[DFT-PBEsol] Ba2 O4 Y1 (I4/mmm): energy of formation = -2.7 eV per atom
[DFT-PBEsol] C2 Sc3 Se2 Y1 (P3m1), on the lattice of YSc3C2S2: density of states within about 0.2 eV of the Fermi level = 0.103 states/eV per atom
[TPSS] β-sodium azide, started as R-3m: calculated smallest direct gap = 4.627 eV
[DFT-PBEsol] wurtzite beryllium oxide (P6₃mc): volume = 7 Å³ per atom [experiment: volume = 6.90 Å³/atom (diffraction)]
[DFT (r2SCAN)] Cd1 Mg1 Te2 (P4/mmm): lowest optical phonon at the zone centre (negative if imaginary) = 36.71 cm⁻¹
[HSEsol] Ca2CdZn2Te5 (I-4m2) (remark: without LO-TO splitting): top optical phonon = 249 cm⁻¹
[DFT-PBEsol] CdHg4Zn3S8 (P3m1): lowest optical phonon at the zone centre (negative if imaginary) = 16.77 cm⁻¹, mean lattice thermal conductivity at 300 K = 1.151 W/(m K), lattice thermal conductivity across the c axis at 300 K = 1.339 W/(m K), lattice thermal conductivity along the c axis at 300 K = 0.777 W/(m K), mean lattice thermal conductivity at 300 K with a single isotope of each element = 1.165 W/(m K)
[HSE06+D3(BJ)] titanium ditelluride (P6₃mc), +1.5% biaxial strain in the (0001) plane: lowest optical phonon at the zone centre (negative if imaginary) = 31.10 cm⁻¹
[OFR2] Sr2Mg2PdPtSi4 (C222): volume = 19 Å³ per atom
[DFT (LDA)] Bi1 Ga1 Ge3 Te6 (R3m): density of states within about 0.4 eV of the Fermi level = 0.331 states/eV per atom
[MACE-MPA-0 (machine-learned potential)] Bi1 O4 Sc1 (P2/c): volume = 13 Å³ per atom
[BLYP] BaLuO6I (P312), +3% biaxial strain in the (0001) plane: volume = 18 Å³ per atom
[vdW-DF3-opt2] Ba1 O8 Si2 Sr2 Zn1 (P3̄m1): elastic constant C33 = 259.3 GPa, elastic constant C44 = 44.50 GPa, Poisson's ratio (Hill average) = 0.291, longitudinal speed of sound in a polycrystal = 5.992 km/s, transverse speed of sound in a polycrystal = 3.251 km/s, elastic Debye temperature = 456.4 K
[BEEF-vdW] As1 Ca1 P3 Pd2 (Imm2), -1.2% biaxial strain in the (001) plane: energy relative to the unstrained cell = 3.347 meV/atom, mean in-plane stress, positive in tension = -2.171 GPa
[PET-MAD-S 1.6 (machine-learned potential)] Cs2 Pt3 Te4 (Fmmm) (remark: without LO-TO splitting): top optical phonon = 180 cm⁻¹
[DFT-PBEsol] Ag1 Au1 Sc1 Y1 (F4̄3m): density of states within about 0.2 eV of the Fermi level = 0.756 states/eV per atom, mean Fermi velocity = 4.013 10⁵ m/s, shear modulus (Hill average) = 24.67 GPa, Young's modulus (Hill average) = 68.06 GPa, elastic constant C11 = 125.1 GPa, elastic constant C12 = 78.20 GPa